chalcopyrite CdSiAs2, selenium replacing cadmium, 1 of 10 replaced / HSE06 hybrid DFT / substitution energy E_sub 2.07 eV
Ni2ZrGe2 in #129 / r2SCAN meta-GGA / DOS near EF (about ±0.4 eV) 0.502 states/eV per atom
SnSi2Ge3 in #25 / r2SCAN meta-GGA / cell length a 4.049 Å / unit-cell edge length b 4.064 Å / lattice constant c 17.27 Å
(100)-oriented Sr2CeO4 surface in #55, thickness t = 12.1 Å / r²SCAN+D3(BJ) / ionization energy 5.14 eV
(110)-oriented La2AuGe surface in #225, thickness t = 5.3 Å / PET-OMat-S (machine-learned potential) / γ_surf 0.66 J/m2
HgNO3I in #62 / HSE06+D3 / calculated electronic band gap 3.59 eV
CrIr5 in Cmmm, (010) surface, 5.7 Å film / DFT (PBEsol) / electron work function 5.31 eV
HfSiC2 in #26, neutral silicon vacancy, pure-element reservoirs, 32-atom supercell / DFT (PBEsol) / energy of formation 4.32 eV
(11-20)-oriented MoRu4Co surface in #187, thickness t = 6.7 Å / HSE06 hybrid DFT / DOS near EF (about ±0.2 eV) 0.613 states/eV per atom / spin polarization around the Fermi energy -2.57 % / maximum atom-resolved spin moment 2.295 μB
GaAlO3 in #8 / HSE06 hybrid DFT / calculated maximum bandgap in the neighbourhood of the Fermi energy 4.805 eV / calculated HOMO-LUMO gap 4.805 eV; vs lab value: GaAlO3 (alloy, R-3c): band gap 6.45 eV (film, XPS energy-loss onset)
inverse Heusler Mn2CoGe in F-43m, Pt substituting for Co, 1 in 8 / r2SCAN meta-GGA (remark: doubtful) / DOS near EF (about ±0.4 eV) 0.517 states/eV per atom / spin polarization around the Fermi energy -13.87 % / total magnetic moment per cell 56.34 μB / maximum atom-resolved spin moment 3.780 μB
ScRhSi3 in Cmmm, (100) surface, 7.8 Å film / DFT (PBEsol) / calculated electronic band gap 0.00 eV